CoSb2O4 in P42/mbc was studied in DFT (r2SCAN), where its shear modulus equals 20 GPa and its Young's modulus equals 53 GPa.

chromium gallium carbide(20-21) in P63/mmc was studied in DFT (r2SCAN), where its surface energy equals 1.95 J/m2.

Within Boltzmann equation in r2SCAN, Sc6MoO12 (scandium molybdenum oxide) in R-3 is found to have a share of the lattice thermal conductivity that is tunnelling between modes at 300 K by the Boltzmann equation in r2SCAN of 18.56 %, a ratio of the best direction's lattice thermal conductivity to the worst's at 300 K by the Boltzmann equation in r2SCAN of 1.37, a lattice thermal conductivity in r2SCAN at 300 K in the worst direction of 4.40 W/(m K), a mean width of the phonons, as a share of their frequency, at 300 K by the Boltzmann equation in r2SCAN of 3.36 % and a mean lattice thermal conductivity at 300 K by the Boltzmann equation in r2SCAN of 4.95 W/(m K).

Within phonons at Γ and the response to a field (r2SCAN+rVV10), Sc2GeTe4 in C2/m (temperature: 600, bands: hse06, carriers: holes, doping: 19) is found to have a static permittivity, as AMSET was given it of 47.9 and a polar phonon's effective energy of 20 meV.

Within DFT (r2SCAN), half-Heusler DyNiBi is found to have a lattice thermal conductivity in its best direction at 300 K by the Boltzmann equation in r2SCAN of 10.48 W/(m K) and a rise in the lattice thermal conductivity in r2SCAN at 300 K with one isotope of each element of 0.95 %.

Within DFT (r2SCAN), the (111) surface of CdTi2O5 (cadmium titanium oxide) in Cmcm is found to have a surface energy of 0.91 J/m2.

La2Co2Ge2N in C2/m was studied in DFT (r2SCAN), where its formation energy equals -0.76 eV/atom.

Within DFT (r2SCAN), the (110) surface of ScZr4N4 (scandium zirconium nitride) in I4/m is found to have a surface energy of 2.07 J/m2.

Within HISS, MgHg2Se3 (magnesium mercury selenide) in Imm2 is found to have a theoretical band gap by HISS of 1.31 eV and a theoretical excess of the least direct gap over the band gap by HISS of 0.00 eV.

Cu2InAlTe4 (copper indium aluminum telluride) in I-4 was studied in r2SCAN+rVV10, where its lattice thermal conductivity in its best direction at 300 K by the Boltzmann equation in r2SCAN equals 8.50 W/(m K) and its rise in the lattice thermal conductivity in r2SCAN with dispersion forces at 300 K with one isotope of each element equals 1.49 %.

Within DFT (r2SCAN), KNbO2(SeO4)·H2O(10-2) in P21/c is found to have a surface energy of 0.31 J/m2.

Within DFT (r2SCAN), TiSn9O20 (titanium tin oxide) in C2/m is found to have a shear modulus of 100 GPa and a Young's modulus of 259 GPa.

Within AMSET without the carriers' screening of phonons (r2SCAN's bands fitted to HSE06's, with spin-orbit coupling), CdBeSe2 (cadmium beryllium selenide) in I-42d is found to have a mobility of electrons at 900 K by AMSET of 48 cm²/(V s), a peak power factor with electrons at 900 K by AMSET of 4.2 μW/(cm K²), a Seebeck coefficient with 10¹⁹ electrons per cm³ at 900 K by AMSET of -234 μV/K, a peak figure of merit with electrons at 900 K for an assumed lattice of 0.31, a mobility of electrons at 900 K by AMSET along the second-best axis of 49 cm²/(V s) and a rate at which polar phonons scatter electrons in the pure crystal at 900 K of 158.5 per ps.

Within r2SCAN+rVV10, CaFe4B4 (calcium iron boride) in P42/n is found to have a density of 5.40 g/cm³, an energy above competing phases of 42 meV/atom, a cohesive energy of 5.49 eV/atom and a states at Fermi level of 0.15 per eV per atom.

Within DFT (r2SCAN), the U-Mn compound UMn in I213 is found to have a magnetic moment of 0.59 μB/atom.

Within PBE0, Ti3GeO8 in P2/m is found to have a magnetic moment of 0.00 μB/atom.

AlSiP in R3m (temperature: 300, mass of: Si, mass: 72.0) was studied in Boltzmann equation in r2SCAN, with Si's mass set to 72, where its share of the lattice thermal conductivity that is tunnelling between modes at 300 K by the Boltzmann equation in r2SCAN, with one element's mass changed equals 0.14 %, its share of the heat-carrying phonons' scattering that is by four-phonon collisions at 300 K by the Boltzmann equation in r2SCAN, with one element's mass changed equals 6.5 %, its free path beyond which half of the heat is carried at 300 K by the Boltzmann equation in r2SCAN, with one element's mass changed equals 187.3 nm, its lattice thermal conductivity along a at 300 K by the Boltzmann equation in r2SCAN, with one element's mass changed equals 62.91 W/(m K), its lattice thermal conductivity along b at 300 K by the Boltzmann equation in r2SCAN, with one element's mass changed equals 62.91 W/(m K) and its lattice thermal conductivity along c at 300 K by the Boltzmann equation in r2SCAN, with one element's mass changed equals 34.38 W/(m K).

Fe7InN2 (iron indium nitride) in Fm-3m (compare: mixture) was studied in DFT-PBEsol, where its volume in PBEsol equals 10.52 Å³ per atom, its formation energy in PBEsol equals -0.073 eV per atom and its largest moment on an atom in PBEsol equals 3.00 μB.

Cs2Cu2TiTe4 (cesium copper titanium telluride) in C222 was studied in r2SCAN+rVV10, where its bulk modulus equals 28 GPa.

Within DFT (r2SCAN), Fe2TiO5 in Cmcm is found to have a volume of 11.3 Å³/atom. When Fe2TiO5 (Cmcm) is measured, the volume is 11.32 Å³/atom (diffraction).

Within r2SCAN, intrinsic part, bands filled at 300 K, the W-Ru compound WRu2 in Cmcm is found to have a spin Hall conductivity in r2SCAN with the spin along its own flow of 274 ħ/e S/cm and a spin Hall conductivity in r2SCAN of -167 ħ/e S/cm.

Within DFT (r2SCAN), the (11-23) surface of Fe-Co-Ga compound Fe3Co4Ga in R-3m is found to have a work function of 4.41 eV.

Within r2SCAN+rVV10, NaLiSe in Pnma is found to have a lattice thermal conductivity in its best direction at 300 K by the Boltzmann equation in r2SCAN of 4.01 W/(m K) and a rise in the lattice thermal conductivity in r2SCAN with dispersion forces at 300 K with one isotope of each element of 4.6 %.

Within DFT (r2SCAN), manganese gallium selenide in I-4 is found to have a largest longitudinal piezoelectric strain coefficient of 1.3 pC/N, a largest longitudinal piezoelectric stress coefficient of 0.07 C/m², a largest transverse coefficient e31,f of a clamped film of 0.11 C/m², a hydrostatic piezoelectric coefficient of 0.0 pC/N and a largest piezoelectric shear coefficient of 4.3 pC/N.

β-Zr2N2S was studied in r2SCANh (remark: without LO-TO splitting), where its highest zone-center phonon equals 663 cm-1.

BaTiOF4 in Pca21 was studied in hybrid DFT (HSE06), where its electronic permittivity equals 2.57, its lowest optical vibration at Γ equals 32 cm⁻¹ and its highest vibration at Γ, with the longitudinal shift equals 924 cm⁻¹.

Sc3AlO6 (scandium aluminum oxide) in Cmc21 was studied in DFT (r2SCAN), where its lattice thermal conductivity in its best direction at 300 K by the Boltzmann equation in r2SCAN equals 5.76 W/(m K).

Within DFT (r2SCAN), rhombohedral BFO is found to have a shear modulus of 37 GPa and a Young's modulus of 99 GPa.

Within Boltzmann equation in PET-MAD, on a structure that the potential relaxed and DFT didn't, β′-molybdenum(VI) oxide in P21/c (temperature: 300) is found to have a share of the lattice thermal conductivity that is tunnelling between modes at 300 K by the Boltzmann equation in a learned potential of 12.25 %, a share of the heat-carrying phonons' scattering that is by four-phonon collisions at 300 K by the Boltzmann equation in a learned potential of 6.5 %, a free path beyond which half of the heat is carried at 300 K by the Boltzmann equation in a learned potential of 12.0 nm, a lattice thermal conductivity along a at 300 K by the Boltzmann equation in a learned potential of 4.81 W/(m K), a lattice thermal conductivity along b at 300 K by the Boltzmann equation in a learned potential of 5.42 W/(m K) and a lattice thermal conductivity along c at 300 K by the Boltzmann equation in a learned potential of 4.48 W/(m K).

CrSF in Pmmn was studied in r2SCAN+rVV10, where its density equals 3.72 g/cm³, its energy above competing phases equals 134 meV/atom and its cohesive energy equals 4.42 eV/atom.

MgZn3Te4 in I-42m was studied in G0W0 from r2SCAN, where its lifetime of electrons 15 eV above the conduction bottom by G0W0 equals 0.55 fs.

the Er-Ni-Sn compound ErNiSn in Pnma was studied in DFT (r2SCAN), where its shear modulus equals 47 GPa and its Young's modulus equals 123 GPa.